First-principles data

ReWS2Se2 (P3m1) was studied in DFT-LDA (remark: doubtful: it includes the strain energy of another functional's geometry), where its ΔHf equals -0.6 eV per atom.
Within DFT (PBEsol), a sheet of BiInBr6 is found to have a VBM depth below vacuum of 7.1 eV.
CrWGe2Si2 (No. 38) (biaxial ε∥ = +1%, (001) plane) was studied in DFT (PBE), where its maximum first-shell bond length around tungsten equals 2.721 Å and its ε⊥ (normal to the (001) plane) equals -0.430 %.
InLiCl4 (No. 166) (external pressure of 6 GPa) was studied in DFT (PBEsol) (remark: doubtful; without LO-TO splitting), where its ω_max(Γ) equals 423 cm⁻¹.
plumbous oxide (PbO) (No. 129) was studied in rev-vdW-DF2, where its average volume per atom equals 19 A^3/atom. When it is measured, the volume is 19.63 Å³/atom (78 K, diffraction).
TiNb2O6 (No. 164) was studied in rSCAN, where its density of electronic states g(E) within roughly 0.2 eV on either side of the Fermi level equals 0.928 states/eV per atom, its DOS spin polarization near EF equals 7.89 % and its highest spin moment of any atom equals 0.680 Bohr magnetons.
Within DFT (PBEsol), Ba2AgSb (Fm-3m) (+3% biaxial strain in the (001) plane, other dimensions held) is found to have an average distance from each atom to its closest neighbor of 3.626 Å, a shortest bond length from Sb to its first coordination sphere of 3.626 Å and a maximum first-shell bond length around antimony of 3.626 Å.
Within DFT (PBEsol), Ge2SSe (No. 31) is found to have a hole effective mass (harmonic mean over directions) of 0.368 m_e.
antifluorite dilithium oxide was studied in PBE+D3, where its softest optical mode frequency at q = 0 (negative if unstable) equals 469.3 cm⁻¹.
Lu2MgO4 (No. 139) was studied in SevenNet-l3i5 (machine-learned potential) (remark: without LO-TO splitting), where its ω_max(Γ) equals 894 cm⁻¹.
Within GFN1-xTB (tight binding), ZrSi5N8 (No. 166) (remark: doubtful) is found to have a me* of 2.59 m_e.
Within r2SCAN meta-GGA, WNbTe4 (No. 187) (biaxial ε∥ = -3%, (0001) plane) is found to have a density of electronic states g(E) within roughly 0.2 eV on either side of the Fermi level of 0.629 states/eV per atom.
titanium monosulphide (TiS) (No. 194) (uniaxially strained by +1% along [0001], zero transverse strain) was studied in DFT (PBE), where its density of electronic states g(E) within roughly 0.2 eV on either side of the Fermi level equals 0.594 states/eV per atom, its mean carrier speed at the Fermi energy equals 2.656 10⁵ m/s, its strain energy equals 1.260 meV per atom and its longitudinal stress in uniaxial tension (+) or compression (−) equals 2.894 GPa.
TiNbCu6 (Pmm2) was studied in PET-OMAD-S (machine-learned potential), where its K0 equals 155 GPa.
Within PW91, TaCuS3 (No. 38) (lattice parameters set to NaTaS3 values) is found to have a density of electronic states g(E) within roughly 0.2 eV on either side of the Fermi level of 0.242 states/eV per atom.
AlB2N3 (No. 167) was studied in SCAN (remark: doubtful: it includes the strain energy of another functional's geometry), where its ΔHf equals -1.2 eV per atom.
Within SevenNet-l3i5 (machine-learned potential), CdGe2Te3 (No. 164) is found to have a GH of 18.78 GPa, a VRH-averaged elastic modulus E of 49.58 GPa, an elastic modulus C11 of 74.33 GPa, an elastic modulus C12 of 28.72 GPa, an elastic modulus C13 of 33.99 GPa and an elastic modulus C33 of 70.98 GPa.
HfNb2WN4 (Pmm2) was studied in PET-MAD-S 1.6 (machine-learned potential), where its ΔHf equals -1.2 eV per atom.
anhydrous calcium sulfate (CaSO4) (No. 216) was studied in RPBE, where its calculated band gap Eg equals 4.8 eV.
Within r2SCAN meta-GGA, Ru5Mo3 (No. 25) (biaxial ε∥ = +3%, (001) plane) is found to have a density of electronic states g(E) within roughly 0.2 eV on either side of the Fermi level of 1.005 states/eV per atom, a strain energy of 38.44 meV per atom and an average of the two in-plane principal stresses (tension taken as positive) of 14.03 GPa.
GaIn3P4 (No. 8) (uniaxially strained by -1% along [001]) was studied in vdW-DF, where its calculated band gap Eg equals 0.8 eV. Experiment gives In0.75Ga0.25P (P63mc) a band gap of 1.6 eV (nanostructure, 10 K, photoluminescence assigned to band-to-band emission).
C (Fd-3m) (+1.5% biaxial strain in the (001) plane) was studied in DFT-LDA, where its softest optical mode frequency at q = 0 (negative if unstable) equals 1293 cm⁻¹.
Within PET-OMat-S (machine-learned potential), Zn5Ti3 (No. 123) is found to have a softest optical mode frequency at q = 0 (negative if unstable) of 74.58 cm⁻¹.
Within DFT (PBE), GaInZn4O7 (No. 194) (biaxial ε∥ = -2.4%, (0001) plane) is found to have an a-axis lattice constant of 3.245 Å, a lattice parameter c of 33.97 Å, a density ρ of 5.983 g/cm³, an average distance from each atom to its closest neighbor of 1.987 Å, a shortest bond length from O to its first coordination sphere of 1.874 Å and a maximum first-shell bond length around oxygen of 2.191 Å. Measurements on unstrained GaInZn4O7 ((1,4)-type, P63/mmc) find a = 3.284, c = 32.89 Å.
ZrPbLa2O6 (No. 148) was studied in SevenNet-l3i5 (machine-learned potential), where its K0 equals 87 GPa.
Within DFT (PBE), ZnMgO2 (No. 31) (uniaxially strained by -3% along [010], zero transverse strain) is found to have a softest optical mode frequency at q = 0 (negative if unstable) of 108.0 cm⁻¹.
Within DFT (PBE), AlGa2Ni4B2 (No. 123) is found to have a ΔHf of -0.2 eV per atom.
Within DFT (PBE), Zn2CaAs2 (No. 164) is found to have a calculated band gap Eg of 0.5 eV.
Within DFT (PBEsol), PtCoSi4 (No. 141) (lattice parameters set to CoNiSi4 values) is found to have a density of electronic states g(E) within roughly 0.4 eV on either side of the Fermi level of 0.187 states/eV per atom.
δ-AuSn (P63/mmc) was studied in DFT (PBEsol), where its average volume per atom equals 23 A^3/atom. Measurements on it find a volume of 22.35 Å³/atom (diffraction).
Within HSE06@PBE, wurtzite aluminium arsenide (No. 186) (+3.6% biaxial strain in (10-10), no Poisson relaxation) is found to have a calculated band gap Eg of 2.0 eV. In experiments on unstrained AlAs (cubic, F-43m), the band gap is 2.16 eV (indirect).
Within PET-OMat-S (machine-learned potential), Zn (P6/mmm) is found to have an average volume per atom of 15 A^3/atom. In the lab, Zn (P63/mmc) shows a volume of 15.21 Å³/atom (diffraction).